DFT results

compound	symmetry	system	method	result	experimental value
Ti2AlN	P63/mmc, hexagonal	-	LDA	volume 12.5 Å³/atom	-
CaAl2Si2-type BaCd2As2	P-3m1	-	PBEsol	volume 26.7 Å³/atom	-
Cu3VSe4	P-43m	-	RPBE	calculated band gap 0.88 eV	-
InCu2Sn	P-6m2, hexagonal	-	PBEsol	volume 18.1 Å³/atom	-
A15 niobium-tin	-	-	r²SCAN+SOC	volume 18.7 Å³/atom	volume 18.42 Å³/atom (diffraction)
hexagonal indium nitride	-	-	PBEsol	lattice constant a 3.531 Å; lattice constant c 5.703 Å; density 6.947 g/cm³; mean distance to the nearest neighbour 2.152 Å; shortest distance from N to its first shell of neighbours 2.152 Å; longest distance from N to its first shell of neighbours 2.161 Å	a = 3.545, c = 5.703 Å (wurtzite, 298 K), density 6.88 g/cm³ (hexagonal, 298 K)
MgZn2Se3	I-4m2	-	PBEsol	elastic Debye temperature 257.9 K	-
fcc copper	-	-2.4% biaxial strain in the (001) plane	PBEsol	density 9.478 g/cm³; mean distance to the nearest neighbour 2.460 Å; shortest distance from Cu to its first shell of neighbours 2.460 Å; longest distance from Cu to its first shell of neighbours 2.532 Å; strain normal to the (001) plane 3.253 %	unstrained Cu (fcc, Fm-3m): density 8.93 g/cm³
B1 lithium chloride	-	+1.2% biaxial strain in the (001) plane	PBEsol	mean electron mass 0.46 m_e	-
Nb2CP MAX phase	-	-	PBEsol	volume 13.3 Å³/atom	-
BN (boron nitride)	F-43m, cubic	-1% biaxial strain in the (111) plane	LDA	volume 5.6 Å³/atom	unstrained BN (F-43m): volume 5.91 Å³/atom (diffraction)
GeC (germanium carbide)	R-3m, rhombohedral	+3% uniaxial strain along [1-100]	PBEsol	lowest optical phonon at the zone centre (negative if imaginary) 126.5 cm⁻¹; mean lattice thermal conductivity at 300 K 122.0 W/(m K); lattice thermal conductivity across the c axis at 300 K 129.8 W/(m K); mean lattice thermal conductivity at 300 K with a single isotope of each element 180.1 W/(m K)	-